Computed values

cubic LAO [Pm-3m]
functional: PBEsol+D3
atomic volume: 10.7 Å^3/atom
measured: volume 11.11 Å³/atom (diffraction)

Sc2AgCu2 intermetallic [I4/mmm]
functional: r²SCAN+rVV10
atomic volume: 16.7 Å^3/atom

CoInAl2 intermetallic [Cmcm]
functional: r2SCAN
bulk modulus B: 106 GPa

Cs2RuCl2Br4 [I4/mmm]
functional: PBEsol
total magnetic moment per atom: 0.22 μ_B/atom